Simulation summary

PBE run on VPtNi [Imm2], (010) surface, 3.7 Å film finished: density of states N(E) averaged over approximately EF ± 0.2 eV = 2.140 states/eV per atom
r2SCAN run on ZrSn2Se3S3, sheet finished: hole effective mass (harmonic mean over directions) = 0.342 m0, mixing energy relative to isostructural ZrSn₂S₆ and ZrSn₂Se₆ sheets = -5.530 meV per atom
PBEsol run on BiMn [P6₃/mmc], (101̄0) face, 3.7 Å film finished: E_vac − EF = 4.22 eV
GFN1-xTB (tight binding) run on ordered Sn₀.₂Si₀.₈C [Imm2] finished: atomic volume = 11.6 A^3/atom
LDA run on BiSbTe₃ [R3̄m], sheet, 1 layer finished: hole effective mass (harmonic mean over directions) = 0.355 m0
HSE06@PBE run on epsilon-InSe, sheet, 2 layers finished: computed VBM–CBM gap = 1.61 eV; vs experiment: InSe (P-6m2): optical gap = 1.9 eV (film, 2 layers, 300 K, photoluminescence)
PBE run on RhMg, (110) film, about 11 Å thick, with Au for the outermost Rh finished: computed VBM–CBM gap = 0.00 eV
PW91 run on As₂Se₃, neutral missing As atom (v_As) (6-fold site) in a sheet, 30-atom cell, Se-rich (remark: doubtful: it includes the strain energy of another functional's geometry) finished: defect formation enthalpy ΔHf = 1.87 eV
PBEsol run on Al₅Rh₄Ir [P4/m], neutral missing Al atom (v_Al) (next to 8 Rh), 30-atom cell (remark: doubtful) finished: density of states N(E) averaged over approximately EF ± 0.4 eV = 0.194 states/eV per atom
PBEsol run on Zr₃Al₄C₆ [R3̄m] finished: density of states N(E) averaged over approximately EF ± 0.4 eV = 0.156 states/eV per atom
LDA run on Hf2Ge [I4/mcm] finished: density of states N(E) averaged over approximately EF ± 0.4 eV = 0.465 states/eV per atom
PBE+D3(BJ) run on Hg₃CuS₄ [Pmm2], Ga substituting for Hg (Ga_Hg) (site 2 of 2), 16.7% Ga (remark: doubtful: the average over energy may be far from the value at the Fermi level itself, and can even change the other way) finished: density of states N(E) averaged over approximately EF ± 0.4 eV = 0.244 states/eV per atom
PBEsol run on ordered Hf₁.₅Zr₀.₅Ga [Fmm2] finished: atomic volume = 19.3 A^3/atom
PBEsol run on WGeSi [C2/m], (100) face, 4.0 Å film finished: density of states N(E) averaged over approximately EF ± 0.2 eV = 0.985 states/eV per atom
CHGNet 0.3.0+D3(BJ) (machine-learned potential) run on ordered Mg₀.₅Zn₀.₅O [R3̄m], (112̄0) face, 9.1 Å film finished: surface formation energy = 1.91 J m⁻²
PET-MAD-S 1.6 (machine-learned potential) run on ordered AlP₀.₂As₀.₆Sb₀.₂ [R3m], (112̄0) face, 4.0 Å film finished: surface formation energy = 0.62 J m⁻²
r2SCAN run on TaYO₄ [P2₁], (001) face, 10.8 Å film (remark: doubtful: it includes the strain energy of another functional's geometry) finished: surface formation energy = 1.94 J m⁻²
LDA run on GeSb2S2Te2 [R3m], sheet, 1 layer (remark: doubtful: the gap is so narrow that the bands may be crossed or inverted) finished: computed min. direct gap = 0.318 eV
PBEsol run on WSe₂, As substituting for Se (As_Se) in a sheet, 1 in 24 finished: a-axis length = 3.271 Å, vertical distance between the top and bottom atoms = 3.450 Å, average bond length at the dopant site (3 nearest neighbors) = 2.558 Å, ΔA_atom/A_atom = -0.106 %
LDA run on AlGaB4N6 [Pm], Zn substituting for B (site 1 of 4), 1 in 8 finished: computed max. energy gap near EF = 2.704 eV, computed energy of the lowest unoccupied state relative to the highest occupied state = 0.000 eV
LDA run on ScSb₃Se₄Te₂ [Cm], neutral missing Sb atom (v_Sb) (site 2 of 3), 30-atom cell, from the pure elements (remark: doubtful: it includes the strain energy of another functional's geometry) finished: defect formation enthalpy ΔHf = 2.22 eV
r2SCAN+D3(BJ) run on rock-salt TaC [Fm-3m], (110) surface, 4.7 Å film (remark: doubtful: the k-mesh, or the interpolation on it, may be too coarse) finished: density of states N(E) averaged over approximately EF ± 0.2 eV = 0.619 states/eV per atom
PBE run on NiAs-type CrSb [P6₃/mmc] finished: net spin moment = 1.42 μB per atom
PET-MAD-S 1.6 (machine-learned potential) run on ordered Ga₀.₄Al₀.₆Sb₀.₈As₀.₂ [R3m], (112̄0) face, 6.5 Å film finished: surface formation energy = 0.65 J m⁻²
PBE+D3(BJ) run on ordered TaWSe₂.₅Te₁.₅ [P3m1], As substituting for Se (As_Se) (site 2 of 5), 1 in 15 (remark: doubtful) finished: density of states N(E) averaged over approximately EF ± 0.4 eV = 0.470 states/eV per atom
rVV10 run on δ-HfN, (001) face, 11.4 Å film finished: E_vac − EF = 2.67 eV; vs experiment: HfN (Fm-3m): work function = 3.7 eV
r2SCAN run on Al₂Ga₂N₃As [P3m1] finished: density of states N(E) averaged over approximately EF ± 0.4 eV = 0.110 states/eV per atom
PBE+D3(BJ) run on W₃NbS₂Se₆ [P1], neutral missing W atom (v_W) (site 1 of 3), 24-atom cell finished: density of states N(E) averaged over approximately EF ± 0.4 eV = 0.466 states/eV per atom
LDA run on GaBSb₂ [R3m], neutral missing Sb atom (v_Sb) (next to 1 B and 3 Ga), 28-atom cell, from the pure elements (remark: doubtful: it includes the strain energy of another functional's geometry) finished: defect formation enthalpy ΔHf = 1.36 eV
PBEsol run on La₂OSe₂ [Pnma] finished: ρ_calc = 6.130 g/cm³, average nearest-neighbor distance ⟨dNN⟩ = 2.602 Å, a-axis length = 16.22 Å, length of lattice vector b = 4.144 Å, c = 7.281 Å, average distance between Se and its 3 nearest neighbours = 2.991 Å
PET-MAD-S 1.6 (machine-learned potential) run on In₃AlSc₂N₆ [C2/m], (010) face, 9.5 Å film finished: surface formation energy = 2.03 J m⁻²
PBEsol run on ordered Hf₀.₅Ti₀.₅IrSi₂ [Pm], Pt substituting for Ir (Pt_Ir) (site 1 of 2), 1 in 8 finished: substitutional energy = -0.09 eV